Simulation summary

[vdW-DF] Pt3PdSi4 (space group Pm, no. 6), substitutional Au impurity at the Pt site (Au_Pt) (site 2 of 3), 1/12 substitution: density of states within about 0.4 eV of the Fermi level = 0.266 states/eV per atom
[DFT-LDA] SnGeO4(100) slab (space group P-421m, no. 113), slab thickness = 9.2 Å: ionization energy = 8.01 eV
[GGA-PBEsol] β-CoAl(110) slab, slab thickness = 12.0 Å: density of states within about 0.2 eV of the Fermi level = 0.527 states/eV per atom
[LDA+SOC] PdSe (space group P63/mmc, no. 194): calculated band gap = 0.00 eV; vs experiment: PdSe (P42/m): band gap 0.2 eV (thermal gap)
[DFT-LDA] ZrMoN2 (space group P-6m2), (11-20) surface, 7.5 Å film (remark: doubtful: it includes the strain energy of another functional's geometry): surface energy = 2.18 J/m2
[PW91] Au2Cu (space group P-3m1), (0001) surface, 13.2 Å film: work function = 4.74 eV
[GGA-PBEsol] Ti2N2O(010) slab (space group Cmc21, no. 36), slab thickness = 12.0 Å: ionization energy = 4.64 eV
[PBEsol+D3(BJ)] In2SeS (space group P63mc, no. 186): hole mass (harmonic mean over directions) = 0.172 m_e
[DFT-LDA] Sn2GePb (space group P3m1, no. 156): density of states within about 0.4 eV of the Fermi level = 0.214 states/eV per atom
[PBE+D3(BJ)] WSSe (space group P-3m1, no. 164), freestanding sheet, N = 2 layers: electron affinity = 4.22 eV
[TPSS] Ba2SrTi3O9 (space group P3m1) (remark: doubtful: it includes the strain energy of another functional's geometry): energy of mixing from BaTiO3 and SrTiO3 in the R3m structure = 4.753 meV/atom
[rev-vdW-DF2] TaMoS3Se (space group P3m1, no. 156), substitutional Bi impurity at the S site (Bi_S) (site 1 of 3), 1/12 substitution: substitution energy = 2.37 eV
[GGA-PBE] WCo (space group P-6m2), (11-20) surface, 5.4 Å film: surface energy = 2.62 J/m2
[RPBE] Ba2ZrTiO6 (space group Amm2, no. 38), substitutional Ga impurity at the Ti site (Ga_Ti), 1/4 substitution (remark: doubtful): net spin moment of the cell = 0.350 μB, largest spin moment on one atom = 0.040 μB
[r²SCAN] Ga5P2As3(11-20) slab (space group R3m, no. 160), slab thickness = 5.9 Å: calculated band gap = 0.59 eV; vs experiment: bulk GaAs0.6P0.4 (alloy, F-43m): band gap 1.91 eV (300 K)
[GLLB-SC] Ge4S2SeTe (space group Pm, no. 6): hole mass (harmonic mean over directions) = 0.244 m_e
[HSE] WMoS3Se (space group P3m1), Bi substituting for S (site 2 of 3), 8.33% Bi (remark: doubtful: the k-mesh, or the interpolation on it, may be too coarse): net spin moment of the cell = 0.000 μB, largest spin moment on one atom = 0.000 μB
[HSEsol] HgCdSe2 (space group P3m1), (11-20) surface, 8.8 Å film: calculated smallest direct gap = 1.768 eV
[SevenNet-l3i5 (machine-learned potential)] Mg2Zn2SSe3 (space group P3m1), N substituting for S, 1 in 4: substitution energy = 2.70 eV
[r²SCAN] Mn6MgInC2 (space group Fm-3m, no. 225) (remark: doubtful): volume = 13.5 Å³/atom
[HSE] In2NP(11-20) slab (space group P3m1, no. 156), slab thickness = 3.9 Å: calculated band gap = 2.42 eV
[PBE+D3(BJ)] SbNbN2Cl2 (space group R3m, no. 160) (remark: without LO-TO splitting): highest zone-center phonon frequency = 593 cm-1
[PBEsol+D3(BJ)] h-GaTe, freestanding sheet, 1 monolayer: ionization energy = 5.10 eV; vs experiment: GaTe (C2/m): ionisation energy 4.95 eV
[rev-vdW-DF2] orthorhombic GeSe, freestanding sheet, N = 2 layers: ionization energy = 4.72 eV; vs experiment: GeSe (orthorhombic (GeS-type, Pnma)): ionisation energy 5.47 eV (photoemission)
[rigid-ion Morse (force field)] ilmenite-type MgGeO3(0001) slab, slab thickness = 13.8 Å: surface energy = 1.22 J/m2
[LAK] HfTiSe2Te2 (space group P3m1, no. 156), substitutional Ga impurity at the Ti site (Ga_Ti), 1/4 substitution: density of states within about 0.4 eV of the Fermi level = 0.205 states/eV per atom
[RPBE] In2AlAs2Sb(100) slab (space group Imm2, no. 44), slab thickness = 8.7 Å (remark: doubtful: it includes the strain energy of another functional's geometry): surface energy = 0.34 J/m2
[GGA-PBE] Mg3ZnO4(110) slab (space group P4/mmm, no. 123), slab thickness = 4.3 Å: surface energy = 0.80 J/m2
[GGA-PBE] chalcopyrite AgGaS2 (space group I-42d), (110) surface, 6.1 Å film: electron affinity = 4.07 eV
[PBE+D3(BJ)] InGaS2 (space group P-3m1), sheet, 2 layers: ionization energy = 5.88 eV
[GGA-PBEsol] zincblende AlP(110) slab (space group F-43m, no. 216), slab thickness = 3.9 Å: ionization energy = 6.06 eV
[PET-OMat-S (machine-learned potential)] LaSc7 (space group P-6m2): bulk modulus = 47 GPa